Calculated properties

HfTi3Si8 in Amm2, #38, +2.25% shear, axes [100] and [010] by PET-OMAD-S (machine-learned potential) => elastic strain energy 2.812 meV per atom, σ_shear 2.778 GPa
Ga3AlN4 in P-43m by MACE-MPA-0 (machine-learned potential) => V/N 11.4 A^3/atom
PtPd2NiSi2 in P-4m2, #115 by DFT (PBE) (remark: doubtful: it includes the strain energy of another functional's geometry) => formation energy per atom -0.55 eV/atom
LuGaAl2O6 in Cm by MACE-MPA-0 (machine-learned potential) => formation energy per atom -2.99 eV/atom
AgInSTe in P1, #1 by DFT (LDA) (remark: doubtful: it includes the strain energy of another functional's geometry) => formation energy per atom -0.28 eV/atom
RhPtAl2 in P4/mmm, #123, -0.75% (001) biaxial strain by PW91 => density of states N(E) averaged over approximately EF ± 0.2 eV 0.444 states/eV per atom, avg. Fermi velocity vF 5.446 10⁵ m/s, elastic strain energy 1.609 meV per atom, average in-plane normal stress (+ tensile, − compressive) -2.259 GPa
BaMnSb2 in I4/mmm, #139, [110] axis strained uniaxially by +0.5% by SevenNet-l3i5 (machine-learned potential) => V/N 31.1 A^3/atom [measured: unstrained BaMnSb2 (I4/mmm): volume 31.22 Å³/atom (diffraction)]
CdZn2O3 in Immm by DFT (PBEsol) => unit-cell edge length a 3.093 Å, b 4.502 Å, c lattice constant 9.394 Å, ρ_calc 7.392 g/cm^3, ⟨dNN⟩ 2.125 Å
ZnInAl in P4mm, #99 by DFT (PBEsol) (remark: without LO-TO splitting) => highest phonon wavenumber at q = 0 (without LO–TO splitting) 272 cm-1
MgAg2SiS4 in I-4, #82, +4.5% (001) biaxial strain by BLYP => calculated Eg 1.52 eV
Al2SeS in P-6m2, #187, +0.8% (0001) biaxial strain by r2SCAN+D4 => elastic strain energy 1.207 meV per atom, average in-plane normal stress (+ tensile, − compressive) 1.042 GPa
Ta2WC3 in C2/m by PET-OMAD-S (machine-learned potential) => V/N 10.7 A^3/atom
ScZnInO4 in R3m by DFT (LDA) => formation energy per atom -2.46 eV/atom
B35 FeGe, non-spin-polarized by WC (remark: doubtful) => density of states N(E) averaged over approximately EF ± 0.4 eV 1.567 states/eV per atom
InB3N2As2 in R3m, at 12 GPa by DFT (LDA) => V/N 11.2 A^3/atom
Hf3Zr5N8 in P-6m2, #187, P-6m2 ordering, 38% unlike pairs by MACE-MPA-0 (machine-learned potential) => lowest zone-centre optic mode frequency (negative when imaginary) 51.34 cm-1
alpha-MnSO4, non-spin-polarized by DFT (r2SCAN) (remark: doubtful) => unit-cell edge length a 5.298 Å, b 8.054 Å [measured: MnSO4 (Cmcm): a = 5.267, b = 8.046, c = 6.848 Å (diffraction, on the paper's own axes)]
Sr3MgPtO6 in R-3c, #167, [1-100] axis strained uniaxially by -1.6% by DFT (LDA) => unit-cell edge length a 9.377 Å, c lattice constant 11.05 Å, ρ_calc 6.777 g/cm^3, ⟨dNN⟩ 2.131 Å, d_min(Mg–first shell) 2.130 Å, longest Mg–X distance (X = first-shell neighbor) 2.141 Å [measured: unstrained Sr3MgPtO6 (K4CdCl6 type, R-3c): a = 9.648, c = 11.117 Å (powder, X-ray Rietveld refinement)]
TaAlN2 in P-6 by DFT (LDA) (remark: doubtful: it includes the strain energy of another functional's geometry) => formation energy per atom -1.07 eV/atom
NbMoTe3 in P21/m, #11, lattice fixed to that of NbMoSe3 by vdW-DF-cx => calculated Eg 0.00 eV
PbPdCo2O4 in P2/m, #10 by RPBE (remark: doubtful: it includes the strain energy of another functional's geometry) => formation energy per atom -0.70 eV/atom
Ba2In2O5 in Ima2 by MACE-MPA-0+D3(BJ) (machine-learned potential) => V/N 17.4 A^3/atom [measured: volume 16.97 Å³/atom (diffraction)]
Ta3N5 in Imm2, #44, +3% biaxial strain parallel to (001), zero out-of-plane strain by DFT (PBEsol) => calculated minimum vertical band gap 1.297 eV
LiGaSTe in Pm by DFT (PBE) (remark: doubtful: the cell's symmetry or starting geometry may have kept it from a lower structure) => formation energy per atom -0.62 eV/atom
CdZnSSe in Pmm2, #25, [010] axis strained uniaxially by +3.6% by DFT (r2SCAN) => average electron effective mass 0.14 mₑ
Pb2InTaO6 in I4/m, #87 by DFT (r2SCAN) => calculated Eg 2.78 eV
CdZnSn2O6 in R3, +1% biaxial strain in the (10-10) plane by DFT (LDA) => calculated Eg 1.03 eV
AlBN2 in Cm by DFT (PBE) => low-frequency dielectric constant 10.8
RuCrCN in P63mc, #186, P = 5 GPa by DFT (PBEsol) => calculated Eg 0.00 eV
WMo2Si6 in C222, #21, [100] axis strained uniaxially by -2% by PET-MAD-S 1.6 (machine-learned potential) => elastic strain energy 6.189 meV per atom, applied uniaxial stress (σ > 0 for tension) -7.626 GPa
Cs2PtCl6 in Fm-3m, -0.75% uniaxial strain along [001] by DFT (PBE) (remark: without LO-TO splitting) => highest phonon wavenumber at q = 0 (without LO–TO splitting) 317 cm-1 [measured: unstrained Cs2PtCl6 (Fm-3m): highest zone-centre phonon 335 cm⁻¹ (powder, Raman)]
CoFe in Pm-3m, #221 by DFT (PBE) => density of states N(E) averaged over approximately EF ± 0.2 eV 0.693 states/eV per atom, DOS spin polarization near EF -57.57 %, largest atomic spin magnetic moment 2.793 μB [measured: ordered moment 2.9 μB (for Fe)]